Computed values

SCAN predicts that the Pb_Bi defect in BiTlF₆ (space group R3̄, No. 148) (1-in-4 replacement) has a calculated largest energy gap near the Fermi level of 1.602 eV and a calculated gap between the highest occupied and lowest unoccupied levels of 0.298 eV.

DD-r²SCANH gives the Sn_S defect in germanium disulfide (space group P4₂/nmc, No. 137) (1-in-16 replacement) a calculated largest energy gap near the Fermi level of 1.644 eV and a calculated gap between the highest occupied and lowest unoccupied levels of 1.644 eV. In the lab, undoped GeS2 (amorphous) shows an optical gap of 3.07 eV (298 K, Tauc gap).

hybrid DFT (HSE06) predicts that the V_W⁰ defect (4-fold site) in YAgW₂O₈ (space group C2/m, No. 12) (calculated in a cell of 24 atoms) has a calculated largest energy gap near the Fermi level of 2.116 eV, a calculated gap between the highest occupied and lowest unoccupied levels of 2.116 eV, a total magnetic moment per cell of 2 Bohr magnetons and a maximum local spin moment of 1.269 Bohr magnetons.

AM05 predicts that Ge2SeTe (space group Cm) has a calculated largest energy gap near the Fermi level of 0.376 eV and a calculated gap between the highest occupied and lowest unoccupied levels of 0.376 eV.

DFT (LDA) gives the Re_Mg defect in orthorhombic magnesium silicon nitride (x_Re = 12.5%) a calculated largest energy gap near the Fermi level of 1.957 eV and a calculated gap between the highest occupied and lowest unoccupied levels of 0.320 eV. Experiment gives undoped MgSiN2 (Pna21) a band gap of 5.6 eV (X-ray emission and absorption).

HSEsol predicts that Sr₃NiPbO₆ (space group R3̄c, No. 167) has a calculated largest energy gap near the Fermi level of 2.077 eV, a calculated gap between the highest occupied and lowest unoccupied levels of 2.077 eV and a maximum local spin moment of 1.693 Bohr magnetons.

GW (G₀W₀@r²SCAN) gives α-SnS (space group Pnma) a calculated largest energy gap near the Fermi level of 1.312 eV and a calculated gap between the highest occupied and lowest unoccupied levels of 1.312 eV. As measured, SnS (Pnma) has a band gap of 1.1 eV (orthorhombic, approximate).

DFT (r2SCAN) gives the Au_Sn defect in α-PbO2-type tin dioxide (x_Au = 25%) a calculated largest energy gap near the Fermi level of 0.221 eV and a calculated gap between the highest occupied and lowest unoccupied levels of 0.221 eV. Experiment gives SnO2 (Pbcn) a band gap of 3.74 eV (film, optical transmission).

RS-DDH predicts that a neutral Cd-on-Te antisite in Cd2SeTe (space group P3m1) (36-atom cell) has a calculated largest energy gap near the Fermi level of 0.834 eV.

hybrid DFT (HSE06) gives Hg2Ge2P3As (space group C2) a calculated largest energy gap near the Fermi level of 0.551 eV and a calculated gap between the highest occupied and lowest unoccupied levels of 0.551 eV.

r²SCANh predicts that kesterite-type CZTSe (remark: doubtful) has a calculated largest energy gap near the Fermi level of 0.742 eV. In the lab, it shows a band gap of 1.0 eV (tetragonal).

DD-RSH-CAM predicts that the Cr_Ge defect in thortveitite-type scandium pyrogermanate (space group C2/m, No. 12) (1-in-6 replacement) has a calculated largest energy gap near the Fermi level of 6.761 eV, a calculated gap between the highest occupied and lowest unoccupied levels of 6.761 eV, a total magnetic moment per cell of 2 Bohr magnetons and a maximum local spin moment of 1.775 Bohr magnetons.

DD-RSH-CAM predicts that Na2LiRhCl6 (space group R3) has a calculated largest energy gap near the Fermi level of 6.354 eV and a calculated gap between the highest occupied and lowest unoccupied levels of 6.354 eV.

DFT (r2SCAN) predicts that Ge substituting for In in YSc3In2N6 (space group P-3m1) (1 in 8) has a calculated largest energy gap near the Fermi level of 1.252 eV and a calculated gap between the highest occupied and lowest unoccupied levels of 0.000 eV.

r²SCAN+D3(BJ) predicts that the Br_S defect (site 1 of 3) in LiBa₂GaS₄ (space group P2₁/m, No. 11) (1-in-16 replacement) has a calculated largest energy gap near the Fermi level of 1.351 eV and a calculated gap between the highest occupied and lowest unoccupied levels of 0.792 eV. Experimentally, undoped LiBa2GaS4 (P21/m) has a band gap of 3.54 eV (diffuse reflectance).

HISS gives a neutral P vacancy in Cs2Al2P2O9 (space group P-1) (45-atom cell) (remark: doubtful) a calculated largest energy gap near the Fermi level of 3.565 eV.

HSEsol predicts that the Sc_Ti defect in MgLu₂TiO₆ (space group P2₁/c, No. 14) (1-in-4 replacement) has a calculated largest energy gap near the Fermi level of 4.567 eV, a calculated gap between the highest occupied and lowest unoccupied levels of 0.433 eV, a total magnetic moment per cell of 1 Bohr magnetons and a maximum local spin moment of 0.266 Bohr magnetons.

hybrid DFT (HSE06) predicts that the I_S defect in a sheet of zirconium disulfide (1-in-24 replacement) has a calculated largest energy gap near the Fermi level of 1.913 eV and a calculated gap between the highest occupied and lowest unoccupied levels of 0.000 eV.

LC-ωPBE predicts that HgZn₅S₃Te₃ (space group P3m1, No. 156) has a calculated largest energy gap near the Fermi level of 4.931 eV and a calculated gap between the highest occupied and lowest unoccupied levels of 4.931 eV.

DD-RSH-CAM predicts that In₂Al₃P₂As₃ (space group Cm, No. 8) has a calculated largest energy gap near the Fermi level of 2.099 eV and a calculated gap between the highest occupied and lowest unoccupied levels of 2.099 eV.

v2-sregTM gives the V_Zn⁰ defect in CaZnSbH (space group P3m1, No. 156) (calculated in a cell of 36 atoms) a calculated largest energy gap near the Fermi level of 1.114 eV and a calculated gap between the highest occupied and lowest unoccupied levels of 0.000 eV.

hybrid DFT (HSE06) predicts that Cu substituting for Cd (site 3 of 4) in MgCd4Zn3S8 (space group Cm) (25% Cu) has a calculated largest energy gap near the Fermi level of 2.139 eV and a calculated gap between the highest occupied and lowest unoccupied levels of 0.000 eV.

DFT (r2SCAN) predicts that the Na_Mg defect (6-fold site) in majindeite (Mg₂Mo₃O₈) (1-in-4 replacement) (remark: doubtful: this method may have relaxed the cell to another structure than the given one) has a calculated largest energy gap near the Fermi level of 0.980 eV and a calculated gap between the highest occupied and lowest unoccupied levels of 0.000 eV.

DFT-PBEsol predicts that the Ta_Ti defect in calcium hexafluorotitanate (space group R3̄, No. 148) (1-in-4 replacement) has a calculated largest energy gap near the Fermi level of 4.837 eV and a calculated gap between the highest occupied and lowest unoccupied levels of 0.000 eV.